Simulation summary

Compound	Space group	Case	Method	Remark	Result	experiment
AlP	#166	in the GaP lattice	PBE	-	lowest optical phonon at the zone centre (negative if imaginary) 78.99 cm⁻¹	-
CrTiHfN3	P3m1	+2% biaxial strain in the (0001) plane	PBE	-	strain normal to the (0001) plane -1.922 %	-
RhCo3	#166	-	PBEsol	-	mean Fermi velocity 2.862 10⁵ m/s; largest spin moment on one atom 1.740 μB; Drude plasma energy (mean over directions) 6.584 eV; Drude plasma energy (in the basal plane) 6.836 eV; Drude plasma energy (along c) 6.048 eV; resistivity times mean free path, ρλ (mean over directions) 5.535 10⁻¹⁶ Ω m²	-
AgCrO2	#12	biaxial ε∥ = -1%, (100) plane	MACE-MPA-0 (machine-learned potential)	doubtful	energy relative to the unstrained cell 2.177 meV/atom; mean in-plane stress, positive in tension -2.708 GPa	-
Nb5C2N3	R-3m	+1% biaxial strain in the (10-10) plane	PBE	-	volume 11.2 Å³/atom	-
Lu3LaB	#221	-	MACE-MPA-0 (machine-learned potential)	-	formation energy 0.00 eV/atom	-
HfZrGe2S8	#3	-	MACE-MPA-0 (machine-learned potential)	-	bulk modulus 19 GPa	-
antiperovskite Co3GaN	-	-	LDA	-	net magnetic moment 0.36 μB/atom	-
KLaTi2O6	#38	+2% strain along the [100] axis, no transverse cell relaxation	PBEsol	-	mean distance to the nearest neighbour 2.092 Å; shortest distance from K to its first shell of neighbours 2.736 Å; longest distance from K to its first shell of neighbours 2.921 Å	-
HfZr3O8	#111	biaxial ε∥ = -1%, (110) plane	PET-OMat-S (machine-learned potential)	-	volume 11.3 Å³/atom	-
NiTe2	-	sheet	PBEsol	-	lowest optical phonon at the zone centre (negative if imaginary) 106.5 cm⁻¹	-
GeSi3O8	#156	-	BLYP	-	hole mass (harmonic mean over directions) 1.832 m_e	-
Al2AsSb	#8	ordering with Cm symmetry, 50% of pairs unlike	HSE06@PBE	-	calculated band gap 1.06 eV	-
CdZn5Te6	#156	-	LDA	-	shear modulus (Hill average) 23.13 GPa; Young's modulus (Hill average) 60.57 GPa; elastic constant C11 85.01 GPa; elastic constant C12 39.51 GPa; elastic constant C13 30.51 GPa	-
Pb2Ti2N3F3	#47	-	PBE	-	density 7.511 g/cm³; mean distance to the nearest neighbour 2.176 Å; lattice constant a 3.977 Å; lattice constant b 4.003 Å; lattice constant c 8.460 Å; mean distance from the Ti site to its 6 nearest neighbours 2.052 Å	-
rock-salt TiC	Fm-3m	-	PBE	-	Poisson's ratio (Hill average) 0.213; longitudinal speed of sound in a polycrystal 10.06 km/s; transverse speed of sound in a polycrystal 6.077 km/s; elastic Debye temperature 922.6 K	Poisson's ratio 0.1908, longitudinal speed of sound 10.03 km/s (298 K), transverse speed of sound 6.1 km/s (ceramic, 96% dense, pulse-echo ultrasonic), Debye temperature 923 K
Al3Ti2N3O4	#119	-	LAK	doubtful	density of states within about 0.4 eV of the Fermi level 0.301 states/eV per atom	-
Al5BN6	#156	-	rSCAN	-	hole mass (harmonic mean over directions) 0.780 m_e	-
alpha-Al2S3	-	biaxial ε∥ = +1%, (0001) plane	HSE06@PBE	-	calculated smallest direct gap 4.295 eV	unstrained Al2S3 (P61): band gap 4.1 eV
ScGa3O6	#146	-	MACE-MPA-0+D3(BJ) (machine-learned potential)	without LO-TO splitting	highest zone-center phonon frequency 655 cm-1	-
LaLuSc2O6	#164	-	r2SCAN	-	mean electron effective mass 0.94 m_e	-
Ba2ScVN4	P4mm	-3.6% biaxial strain in the (100) plane, other dimensions held	PET-OMAD-S (machine-learned potential)	-	energy relative to the unstrained cell 29.65 meV/atom; mean in-plane stress, positive in tension -8.940 GPa	-
Pb2GeSi5	Cmm2	-	LDA	-	volume 24.4 Å³/atom	-
B20 OsSi	-	-	GW (G0W0 from PBE)	-	calculated band gap 0.84 eV	band gap 0.34 eV (direct)
Ti2Si3C5	#160	-	PBEsol	-	hole mass (harmonic mean over directions) 1.462 m_e	-
InSbTe3	-	free-standing 2D crystal	PBE	doubtful	ionization energy 5.18 eV	-
MgSnSi2O7	#5	-	LDA	doubtful	hole mass (harmonic mean over directions) 2.494 m_e	-
Co2GaAl	#123	biaxial ε∥ = +1%, (110) plane	PET-MAD-S 1.6 (machine-learned potential)	-	volume 11.5 Å³/atom	-
AuGaAl	F-43m	-	SevenNet-0 (machine-learned potential)	-	volume 19.2 Å³/atom	-
rhombohedral CrBr3	-	biaxial ε∥ = -1.5%, (0001) plane	r2SCAN+rVV10	-	net magnetic moment 0.75 μB/atom	unstrained CrBr3 (layered rhombohedral, R-3): saturation moment per atom 0.75 μB (magnetization)
ZrSi7C8	#156	-	LDA	-	density 3.688 g/cm³; mean distance to the nearest neighbour 1.897 Å; lattice constant a 3.106 Å; lattice constant c 20.69 Å; mean distance from the Zr site to its 4 nearest neighbours 2.099 Å	-
wurtzite GaSb	-	-	PET-OMat-S (machine-learned potential)	-	bulk modulus 43 GPa	GaSb (4-coordinated, F-43m): bulk modulus 56.1 GPa